Computed values

r2SCAN meta-GGA gives Ni3HgAlGa (space group #47) (under biaxial strain of +1% in the (001) plane, other dimensions fixed) a mean nearest-neighbour distance of 2.516 Å, a shortest Ga nearest-neighbour distance of 2.444 Å and a largest Ga–ligand distance in the first coordination shell of 2.526 Å.
DFT (PBEsol) gives Rb3NbSe2Te2 (space group Fmm2) an atomic volume of 38.5 Å3/atom.
MACE-MPA-0 (machine-learned potential) predicts that Zn2SnSe4 (space group #82) has a K0 of 34 GPa.
PET-OMAD-S (machine-learned potential) gives RbBe4As3 (space group #123) a second-order elastic constant C44 of 30.28 GPa, a ν_VRH of 0.218, a longitudinal wave velocity of the polycrystalline aggregate of 4.800 km s⁻¹, a speed of sound (shear waves, polycrystal) of 2.884 km s⁻¹ and a ΘD (elastic) of 365.9 K.
PBEsol+DMFT gives Hf3Ta2Co2 (space group #12) a maximum PM-phase persistent d-shell moment of 0.130 μB, a max. d-shell μ_inst of 1.427 μB and a mass enhancement factor of 1.113.
DFT (PBEsol) gives MgZn2S3 (space group I-4m2) an atomic volume of 20.3 Å3/atom.
r2SCANh gives C5H4N2S2 (space group #11) a calculated bandgap of 1.41 eV.
In the lab, MgS (Fm-3m) shows a volume of 17.61 Å³/atom (diffraction). DFT (PBEsol) predicts that B1 magnesium sulfide has an atomic volume of 17.4 Å3/atom.
HSE06 hybrid DFT predicts that MnIrZn4 (space group #12) (+0.5% axial strain in the [100] direction) has a magnetization M of 0.00 Bohr magnetons per atom.
PET-MAD-S 1.6 (machine-learned potential) predicts that Zr3Ge4 (space group #63) has an atomic volume of 18.8 Å3/atom.
vdW-DF predicts that Ni3Li (space group #139) has an average DOS within approximately ±0.2 eV of the Fermi level of 1.045 states/eV per atom, a near-EF spin polarization of -39.37 % and a largest local spin magnetic moment μ_spin of 0.443 μB.
DFT (PBEsol) gives Sc3Hf2TiIr6 (space group #65) a formation enthalpy of -0.95 eV per atom.